Compound & Space group & Case & Functional & Remark & Result & observed \\
\hline
Bi$_2$InTl & P4/mmm & - & SCAN & - & theoretical band gap 0.00 eV & - \\
ScAlO$_3$ (scandium aluminate) & Cm & -1.6% uniaxial strain along [100] & DFT (PBEsol) & doubtful & mean electron effective mass 1.63 electron masses & - \\
TiZrHfPb$_3$O$_9$ & P3m1 & - & DFT (PBEsol) & - & formation energy -2.54 eV per atom & - \\
NbTaCN & R3m & - & DFT (PBE) & - & volume 11.1 Å³ per atom & - \\
PbMg$_7$Se$_6$Te$_2$ & Amm2 & +1.2% uniaxial strain along [001] & DFT (PBEsol) & - & mean electron effective mass 0.56 electron masses & - \\
InBNP & P3m1 & - & DFT (PBE) & - & formation energy -0.11 eV per atom & - \\
SnGeSi$_2$S$_8$ & Imm2 & - & DFT (PBEsol) & - & density 3.600 g/cm³; mean distance to the nearest neighbour 2.276 Å; lattice constant a 8.152 Å; lattice constant b 8.204 Å; lattice constant c 6.951 Å; mean distance from the S site to its 3 nearest neighbours 2.400 Å & - \\
hexagonal close-packed osmium & - & -1% uniaxial strain along [11-20] & PET-OMat-S (machine-learned potential) & without LO-TO splitting & highest zone-center phonon frequency 207 cm⁻¹ & - \\
Si$_5$C$_4$Ge & R3m & - & DFT-LDA & doubtful: this method may have relaxed the cell to another structure than the given one & volume 12.1 Å³ per atom & - \\
rocksalt indium antimonide & - & -0.5% uniaxial strain along [111] & DFT (PBEsol) & - & volume 27.5 Å³ per atom & unstrained InSb (F-43m): volume 33.85 Å³/atom (diffraction) \\
AlTi$_3$C & Pm-3m & - & DFT-LDA & - & density of states within about 0.2 eV of the Fermi level 0.560 states/eV per atom & - \\
CdMgTe$_2$ & P3m1 & +3% uniaxial strain along [11-20] & DFT-LDA & - & mean transverse strain -1.096 % & - \\